Calculated properties

[PBE0-1/3] CaScAgTe3 in Cmcm, at the lattice parameters of SrScAgTe3: calculated bandgap = 2.17 eV
[SevenNet-l3i5 (machine-learned potential)] Sn2Te2Se in Cmc2_1 (remark: without LO-TO splitting): highest Γ-point phonon frequency = 145 cm^-1
[revTPSS] beta-Li3TaO4, pressure: 10 GPa: calculated bandgap = 4.57 eV; vs experimental value: Li3TaO4 (C2/c) at ambient pressure: smallest direct gap = 4.85 eV (diffuse reflectance)
[MACE-MPA-0+D3(BJ) (machine-learned potential)] C28H18N2O2 in P2_1/c, pressure: 3 GPa (remark: doubtful: it relaxed to a cell whose proportions differ from the given one's by over 8%): average volume per atom = 8.6 A^3/atom; vs experimental value: C28H18N2O2 (P21/c) at ambient pressure: volume = 9.75 Å³/atom (296 K, diffraction)
[r2SCAN] SnInO4 in I-4m2, -3.6% biaxial (110) strain at constant perpendicular cell length: average nearest-neighbour interatomic distance = 2.028 Å, minimum first-shell coordination distance d_min of In = 2.056 Å, maximum first-shell bond length around indium = 2.207 Å
[LDA] CoPt3 in Cmmm: density of states within about 0.2 eV of the Fermi energy = 1.287 states/eV per atom, avg. Fermi velocity vF = 3.421 10⁵ m/s, degree of spin polarisation around EF = -45.31 %, G_Hill = 115.4 GPa, E_VRH = 305.5 GPa, largest on-site spin moment = 1.943 μ_B; vs experimental value: CoPt3 (Pm-3m): ordered moment = 1.64 μB (for Co, polarized neutron diffraction)
[HSE06] BaGe2Te3 in P-3m1: me* = 0.27 m0
[OFR2] RuPtNi4Si6 in Pmm2: average volume per atom = 12.2 A^3/atom